First-principles data

When ordered Ge0.5Si2.5N4 (Pm) ((010) in-plane biaxial strain of -0.5%) is calculated with PET-OMat-S (machine-learned potential), the mean atomic volume is 10.9 Å³/atom.
When alpha-Hg2MoO4 (+0.8% [001] uniaxial strain) is calculated with rev-vdW-DF2, the directionally averaged hole effective mass (harmonic mean) is 0.556 m_0, the energy difference ΔE with respect to the unstrained lattice is 0.154 meV atom⁻¹ and the σ_uniaxial (tensile > 0) is 0.486 GPa.
We ran SevenNet-0 (machine-learned potential) on BaGeZr2O6 (Pmm2) and found that its formation energy per atom is -2.80 eV per atom.
We ran SevenNet-l3i5+D3(BJ) (machine-learned potential) on ordered In0.5Al1.5O3 (R3) and found that its mean atomic volume is 9.6 Å³/atom.
We ran GGA-PBEsol on CoAg (P-6m2) (-3% biaxial strain in (11-20), no Poisson relaxation) and found that its N(E) within ~0.2 eV of E_F is 1.169 states/eV per atom, its Fermi velocity averaged over the Fermi surface is 2.924 10⁵ m/s, its spin polarization P close to the Fermi level is -74.75 %, its maximum atom-resolved spin moment is 1.699 μB and its ⟨σ_∥⟩ (tension positive) is -12.36 GPa.
When an isolated sheet of WMoSe2Te2 is calculated with GGA-PBEsol, the calculated electronic band gap is 1.23 eV.
When Pb2CdWO6 (Imm2) is calculated with r2SCAN meta-GGA, the mass per unit volume is 8.964 g/cm³, the mean nearest-neighbour (NN) spacing is 2.034 Å, the a-axis length is 6.184 Å, the cell length c is 5.950 Å and the Pb-site bond length averaged over the 5 nearest neighbours is 2.596 Å.
When CoNiO2 (P2/m) ((100) in-plane biaxial strain of +0.8%) is calculated with rigid-ion Morse (force field) (remark: doubtful), the energy difference ΔE with respect to the unstrained lattice is 1.307 meV atom⁻¹ and the ⟨σ_∥⟩ (tension positive) is 2.765 GPa.
When Li2CO3 (P63/mmc) is calculated with mBJ (remark: doubtful), the directionally averaged hole effective mass (harmonic mean) is 1.832 m_0.
We ran SevenNet-l3i5 (machine-learned potential) on MgH2TeO5 (C2/c) (remark: without LO-TO splitting) and found that its highest optical phonon frequency at Γ is 3157 cm-1.
When ordered Sn0.5Ge0.25Si0.25 (Pmm2) ((001) in-plane biaxial strain of +1%) is calculated with DFT-LDA (remark: without LO-TO splitting), the highest optical phonon frequency at Γ is 338 cm-1.
When LuHf2Zr (Pmm2) is calculated with DFT-LDA, the mean atomic volume is 22.0 Å³/atom.
When In2GaAlS6 (R3) is calculated with HSE06@PBE, the calculated minimum direct energy gap is 2.149 eV.
We ran GGA-PBEsol on pre-perovskite PbTiO3 (I4/m) and found that its calculated minimum direct energy gap is 2.174 eV.
When SnF2 (P41212) (relaxed from P41212) is calculated with HSE06@PBE, the calculated electronic band gap is 4.15 eV.
We ran MACE-MPA-0 (machine-learned potential) on Fe2GeO (Cmmm) (remark: doubtful: it relaxed to a cell whose proportions differ from the given one's by over 8%; without LO-TO splitting) and found that its highest optical phonon frequency at Γ is 311 cm-1.
We ran rev-vdW-DF2 on an isolated sheet of CdPbO2 (in-plane strain: +2%, biaxial) and found that its effective mass of electrons is 0.69 m_0.
We ran GGA-PBE on YCo5 (P6/mmm) and found that its formation energy per atom is -0.11 eV per atom.
Experimentally, NiSi (Pnma) has a = 5.18, b = 3.34, c = 5.62 Å (diffraction, on the paper's own axes). Experimentally, unstrained NiSi (orthorhombic, Pnma) has a density of 5.97 g/cm³ (calculated from X-ray lattice constants). We ran GGA-PBEsol on MnP-type NiSi (Pnma) ((001) in-plane biaxial strain of -1.6%) and found that its a-axis length is 5.035 Å, its unit-cell parameter b is 3.299 Å, its cell length c is 5.607 Å, its mass per unit volume is 6.189 g/cm³, its mean nearest-neighbour (NN) spacing is 2.253 Å and its shortest Si nearest-neighbour distance is 2.253 Å.
When Li8HfO6 (R-3) (+1% biaxial strain in the (0001) plane) is calculated with PET-OMat-S (machine-learned potential), the mean atomic volume is 9.1 Å³/atom.
We ran GGA-PBE on MgCdSn2O6 (R3) and found that its directionally averaged hole effective mass (harmonic mean) is 2.342 m_0.
We ran GGA-PBEsol on ordered RuGe0.5Si0.5 (P21) ((001) in-plane biaxial strain of +0.5%) and found that its frequency of the lowest Γ-point optical mode (negative values denote imaginary frequencies) is 135.3 cm-1.
We ran GGA-PBEsol on CdZn4S4Se (R3m) (applied [1-100]–[0001] shear of +4.5%) and found that its directionally averaged hole effective mass (harmonic mean) is 0.349 m_0.
We ran r²SCAN+D3(BJ) on TaZrS4 (P2/m) and found that its mean atomic volume is 20.8 Å³/atom.
When Li3As2SbO6 (C2/m) is calculated with MACE-MPA-0 (machine-learned potential), the mean atomic volume is 12.2 Å³/atom.
In experiments on unstrained Nb3Au (Pm-3n), the volume is 17.56 Å³/atom (diffraction). We ran GGA-PBEsol on A15 Nb3Au (-1% [111] uniaxial strain) and found that its mean atomic volume is 17.2 Å³/atom.
As measured, unstrained ZnF2 (P42/mnm) has a band gap of 7.0 eV. We ran GW (G0W0@PBE) on tetragonal ZnF2 (applied [001]–[100] shear of +2.25%) and found that its calculated minimum direct energy gap is 6.978 eV.
In the lab, unstrained FeNi (P4/mmm) shows a volume of 11.49 Å³/atom (diffraction). When tetrataenite (FeNi) ((001) in-plane biaxial strain of +1%) is calculated with EAM (force field), the mean atomic volume is 10.4 Å³/atom.
When ordered Ge0.5Si0.5O2 (Fmmm) (pressurized to 6 GPa) is calculated with rigid-ion Morse (force field), the mean atomic volume is 18.6 Å³/atom.
We ran GGA-PBEsol on ordered InP0.5As0.5 (P-4m2) (+1.6% biaxial strain in (110), no Poisson relaxation) (remark: without LO-TO splitting) and found that its highest optical phonon frequency at Γ is 284 cm-1.
When GaAl4As5 (R3m) (+1.2% biaxial strain in the (0001) plane) is calculated with GGA-PBE, the mean atomic volume is 24.0 Å³/atom.
We ran GGA-PBE on Sn3Ge4Te7 (C2/m) ((010) in-plane biaxial strain of -3%) and found that its energy difference ΔE with respect to the unstrained lattice is 17.90 meV atom⁻¹ and its ⟨σ_∥⟩ (tension positive) is -3.366 GPa.